DFT results

With DFT-r2SCAN, we obtain for Cd2AuGaO4 (space group P-3m1) a largest atomic moment of 0.10 μB, a magnetisation of 0.02 T, a size of the spin polarisation at Fermi level of 75 % and a lead of parallel spins over the best other order of 6 meV per magnetic atom. Calculations on CuSbF7 (space group Imma) with DFT-PBE yield a largest atomic moment of 0.65 μB and a magnetisation of 0.00 T. Calculations on Fe2Cr3O8 (space group C2/m) with DFT-HSE06 yield a largest atomic moment of 3.77 μB, a magnetisation of 0.16 T and a lead of parallel spins over the best other order of -87 meV per magnetic atom. With r2SCAN+U, we obtain for Na2VF4 (space group Cmmm) a largest atomic moment of 2.25 μB, a magnetisation of 0.00 T and a lead of parallel spins over the best other order of -5 meV per magnetic atom. With r2SCAN+rVV10, we obtain for CuCrZrSe4 (space group Imma) a largest atomic moment of 2.92 μB, a magnetisation of 0.00 T, a size of the spin polarisation at Fermi level of 0.0 % and a lead of parallel spins over the best other order of -11 meV per magnetic atom. Calculations on SrBiCo2O6 (space group C2) with DFT-r2SCAN yield a largest atomic moment of 2.57 μB, a magnetisation of 0.00 T and a lead of parallel spins over the best other order of -5 meV per magnetic atom. With DFT-r2SCAN, we obtain for Sr2CuF6 (space group I4/mmm) a largest atomic moment of 0.74 μB, a magnetisation of 0.00 T and a lead of parallel spins over the best other order of -2 meV per magnetic atom. Calculations on rubidium cobalt trichloride (space group P63/mmc) with r2SCAN+rVV10 yield a largest atomic moment of 2.58 μB and a magnetisation of 0.00 T. Experiment gives RbCoCl3 (P63/mmc) an ordered moment of 3.19 μB (for Co, give or take 0.14, the moment's component along c, at 1.5 K, by neutron diffraction, on a powder). With DFT-r2SCAN, we obtain for Mn3RhIr4 (space group Cmmm) a largest atomic moment of 3.45 μB, a magnetisation of 0.27 T, a size of the spin polarisation at Fermi level of 46 % and a lead of parallel spins over the best other order of -196 meV per magnetic atom. With r2SCAN+U, we obtain for Ag2CrF6 (space group P42/mnm) a largest atomic moment of 2.26 μB, a magnetisation of 0.18 T, a size of the spin polarisation at Fermi level of 100 % and a lead of parallel spins over the best other order of 39 meV per magnetic atom. With r2SCAN+rVV10, we obtain for TiSiSe3 (space group P-1) a largest atomic moment of 0.73 μB, a magnetisation of 0.00 T and a lead of parallel spins over the best other order of -30 meV per magnetic atom. With r2SCAN+U, we obtain for Ca3Co5O10 (space group P1) (remark: the magnetic order is undecided) a largest atomic moment of 0.88 μB, a magnetisation of 0.06 T and a lead of parallel spins over the best other order of 0.0 meV per magnetic atom. Calculations on Lu4Ag4O9 (space group Cm) with DFT-r2SCAN yield a largest atomic moment of 0.68 μB, a magnetisation of 0.00 T and a lead of parallel spins over the best other order of -28.9 meV per magnetic atom. Calculations on NiOsO3(OH) (space group Cc) with r2SCAN+U yield a largest atomic moment of 1.64 μB and a magnetisation of 0.00 T. With r2SCAN+U, we obtain for Tl2MnO3 (space group P1) a largest atomic moment of 2.56 μB, a magnetisation of 0.00 T and a lead of parallel spins over the best other order of -65.3 meV per magnetic atom. Calculations on alpha-PbO2-type manganese(II) fluoride with r2SCAN+U yield a largest atomic moment of 4.24 μB, a magnetisation of 0.00 T and a lead of parallel spins over the best other order of -18 meV per magnetic atom. When MnF2 (P42/mnm) is measured, the ordered moment is 5.12 μB (for Mn, neutron powder diffraction). With r2SCAN+U, we obtain for La2FeCrO6 (space group P21/c) a largest atomic moment of 3.97 μB, a magnetisation of 0.19 T and a lead of parallel spins over the best other order of -24 meV per magnetic atom. With DFT-r2SCAN, we obtain for Na2MgMnSe4 (space group P21/m) (remark: the magnetic order is undecided) a largest atomic moment of 3.49 μB, a magnetisation of 0.21 T, a size of the spin polarisation at Fermi level of 73 % and a lead of parallel spins over the best other order of 0.0 meV per magnetic atom. With DFT-r2SCAN, we obtain for MnThF6 (space group Cmmm) a largest atomic moment of 4.41 μB, a magnetisation of 0.00 T and a lead of parallel spins over the best other order of -4 meV per magnetic atom. With DFT-r2SCAN, we obtain for Cd2CoVO5 (space group Cc) a largest atomic moment of 2.35 μB, a magnetisation of 0.00 T and a lead of parallel spins over the best other order of -14 meV per magnetic atom. With DFT-r2SCAN, we obtain for Ni4PtAu (space group P4/mmm) (remark: the magnetic order is undecided) a largest atomic moment of 0.89 μB, a magnetisation of 0.51 T, a size of the spin polarisation at Fermi level of 60 % and a lead of parallel spins over the best other order of 0.0 meV per magnetic atom. With DFT-r2SCAN, we obtain for Sc2Ni6B (space group Fm-3m) a largest atomic moment of 0.15 μB, a magnetisation of 0.09 T, a size of the spin polarisation at Fermi level of 48 % and a lead of parallel spins over the best other order of 3 meV per magnetic atom. Calculations on CuVF7 (space group C2/m) with r2SCAN+U yield a largest atomic moment of 0.74 μB, a magnetisation of 0.00 T and a lead of parallel spins over the best other order of -61.5 meV per magnetic atom. Calculations on EuGd2O4 (space group Cmcm) with DFT-PBE yield a largest atomic moment of 6.73 μB, a magnetisation of 0.76 T, a size of the spin polarisation at Fermi level of 81 % and a lead of parallel spins over the best other order of -15 meV per magnetic atom. Experiment gives EuGd2O4 (Pnma) a saturation moment per atom of 3 μB (powder, in a saturating field, DC magnetization down to 2 K). With r2SCAN+U, we obtain for Sr4MnO5 (space group I4/m) a largest atomic moment of 4.38 μB, a magnetisation of 0.00 T and a lead of parallel spins over the best other order of -6.1 meV per magnetic atom. Calculations on KMnBr3 (space group I4/mcm) with r2SCAN+U+rVV10 yield a largest atomic moment of 4.52 μB, a magnetisation of 0.00 T and a lead of parallel spins over the best other order of -32 meV per magnetic atom. Calculations on Na5W14O44 (space group P-1) with DFT-r2SCAN (remark: the magnetic order is undecided) yield a largest atomic moment of 0.05 μB, a magnetisation of 0.01 T and a size of the spin polarisation at Fermi level of 84 %. Calculations on Li3Mn2Sn2 (space group Cmmm) with DFT-r2SCAN yield a largest atomic moment of 4.35 μB, a magnetisation of 0.00 T, a size of the spin polarisation at Fermi level of 0.0 % and a lead of parallel spins over the best other order of -67 meV per magnetic atom. With r2SCAN+U, we obtain for MnTcO3 (space group R-3) a largest atomic moment of 4.06 μB, a magnetisation of 0.41 T and a lead of parallel spins over the best other order of -174 meV per magnetic atom. With DFT-PBE, we obtain for Sr2Gd3Mg4 (space group I4/mmm) a largest atomic moment of 7.17 μB, a magnetisation of 0.30 T, a size of the spin polarisation at Fermi level of 4 % and a lead of parallel spins over the best other order of -6 meV per magnetic atom. Calculations on FeV2O4 (space group Fd-3m) with DFT-PBE yield a largest atomic moment of 3.11 μB, a magnetisation of 0.00 T, a size of the spin polarisation at Fermi level of 100 % and a lead of parallel spins over the best other order of -188 meV per magnetic atom. Experimentally, FeV2O4 (Fd-3m) has a saturation moment per atom of 0.279 μB (spinel). With DFT-r2SCAN, we obtain for GdZnSi (space group I-4m2) a largest atomic moment of 7.21 μB, a magnetisation of 1.44 T, a size of the spin polarisation at Fermi level of 30 % and a lead of parallel spins over the best other order of 5 meV per magnetic atom.